First-principles data

When RuS2 (Pa-3) is measured, the volume is 14.72 Å³/atom (diffraction). With r2SCAN+D4, we obtain for pyrite-type RuS$_2$ (Pa$\bar{3}$) a cell volume per atom of 14.8 Å^3/atom.